First-principles data

According to vdW-DF-C09, the (110) surface of ScYN2 in P4/mmm (14.1 Å film) (remark: doubtful: it includes the strain energy of another functional's geometry) has a specific surface energy of 1.3 J/m².
At the SCAN level, a (11-20)-oriented ordered Cs₀.₅K₀.₅Br surface in R-3m (7.5 Å thick film) (remark: doubtful: it includes the strain energy of another functional's geometry) shows a specific surface energy of 0.2 J/m².
According to PET-OMat-S (machine-learned potential), SnSi₂Ge₃ in P3m1 has a K_0 of 59 GPa.
According to PBE+D3(BJ), BiSb3Te6 in Pm has a unit-cell parameter a of 7.455 angstrom, a lattice parameter b of 4.300 angstrom, a c of 10.25 angstrom, a calculated density of 6.981 g/cm3, an avg. NN distance r_NN of 3.029 angstrom and an angle between the a and c axes of the conventional cell of 104.1 degrees.
According to DFT (LDA), an In-for-Si substitution (site 2 of 2) in ordered Sn₀.₂₅Si₀.₂₅Ge₀.₅ in R3m (substituted fraction x = 1/8) (remark: doubtful: it includes the strain energy of another functional's geometry) has a ΔE_sub of 0.3 eV.
At the DFT-PBE level, the (10-10) surface of Nb2AlC MAX phase in P63/mmc (5.4 Å film) shows a specific surface energy of 2.6 J/m².
At the DFT-PBEsol level, rutile TiO2 in P42/mnm shows a theoretical maximum gap around the Fermi energy of 1.873 eV and a theoretical ε(lowest unoccupied) − ε(highest occupied) of 1.873 eV. In the lab, it shows a band gap of 3.0 eV (rutile, direct).
At the HSE03 level, AlGaSc₂O₆ in Cm shows a theoretical maximum gap around the Fermi energy of 4.401 eV and a theoretical ε(lowest unoccupied) − ε(highest occupied) of 4.401 eV.
According to DFT-PBE, a (001)-oriented MoP₄ surface in C2/c (11.0 Å thick film) has a theoretical bandgap energy of 0.0 eV.
According to vdW-DF-C09, the neutral S self-interstitial in Chevrel-phase Mo₆LaS₈ (supercell of 30 atoms) (remark: doubtful) has a DOS near E_F (about ±0.4 eV) of 0.273 states/eV per atom.
At the DFT-PBE level, a neutral O vacancy in rutile GeO₂ (supercell of 24 atoms, under germanium-rich conditions) (remark: doubtful: it includes the strain energy of another functional's geometry) shows a formation energy of 2.0 eV.
According to DFT-PBE, a (110)-oriented PbAu₂P₂ surface in Cmcm (6.4 Å thick film) has a WF of 4.6 eV.
At the r²SCAN+rVV10 level, ordered ThSi₀.₅Ge₀.₅ in Pmc2₁ shows a formation energy per atom of -0.8 eV atom⁻¹.
At the PBE+D3(BJ) level, a sheet of BiSbSe₃ in R3m (3-layer) shows a theoretical bandgap energy of 0.3 eV.
At the DFT-PBEsol level, a Sn-for-Al substitution in AlGa₂N₂As in P3m1 (substituted fraction x = 1/4) shows a DOS near E_F (about ±0.4 eV) of 0.177 states/eV per atom.
According to DFT (LDA), MoHfN₂ in P-6m2 (remark: doubtful: it includes the strain energy of another functional's geometry) has a formation energy per atom of -1.5 eV atom⁻¹.
At the DFT-PBE level, a neutral W vacancy (next to 5 Ge and 5 Si) in W2MoGe2Si4 in Cm (27-atom cell, from the pure elements) shows a formation energy of 2.1 eV.
According to DFT (LDA), a (11-20)-oriented SnTi₂ surface in P6₃/mmc (7.0 Å thick film) has a theoretical bandgap energy of 0.0 eV.
At the DFT-PBEsol level, a neutral Ge interstitial in GeSiC2 in P63mc (32-atom cell) shows a theoretical ε(lowest unoccupied) − ε(highest occupied) of 0.000 eV.
At the DFT (LDA) level, ordered HgSe₀.₇₅S₀.₂₅ in P-43m shows a formation energy per atom of -0.2 eV atom⁻¹.
According to DFT-PBEsol, ScTaO4 in P21 (remark: doubtful) has a hole effective mass (harmonic mean over directions) of 3.362 m_0.
According to GLLB-SC, SnSSe in Pm has a theoretical bandgap energy of 1.5 eV. In experiments on SnSSe (alloy, P-3m1), the band gap is 1.59 eV (nanostructure, diffuse reflectance).
At the DFT (LDA) level, BaTl2 in P63/mmc (remark: doubtful) shows a DOS near E_F (about ±0.2 eV) of 0.183 states/eV per atom.
According to r²SCAN+D3(BJ), a sheet of ordered InSe₀.₅S₀.₅ in P6₃mc (2-layer) (remark: doubtful) has a VBM depth below vacuum of 6.3 eV.
At the DFT-PBE level, a (010)-oriented Co₂FeMn surface in Immm (6.1 Å thick film) shows a WF of 4.8 eV.
According to DFT-HSE06, Pb2ZrTiO6 in I4mm has a theoretical bandgap energy of 3.6 eV.
At the rev-vdW-DF2 level, WN in P6₃mc shows a DOS near E_F (about ±0.4 eV) of 0.663 states/eV per atom.
According to r²SCAN+rVV10, a sheet of SnTi₃S₈ in P-3m1 (2-layer) has an electron affinity χ of 6.4 eV.
At the DFT (LDA) level, a sheet of MoSeTe in P3m1 (1L) shows a theoretical smallest direct gap of 1.402 eV.
At the DFT-PBEsol level, Ru₃Ti₂Sc in P-3m1 shows an atomic volume of 15 A^3/atom.
According to DFT-PBE, GaBiCdS₄ in C2 has a theoretical bandgap energy of 1.5 eV.
At the DFT-PBEsol level, a (100)-oriented SnNi₃ surface in Pmmn (4.2 Å thick film) shows a DOS near E_F (about ±0.2 eV) of 1.477 states/eV per atom.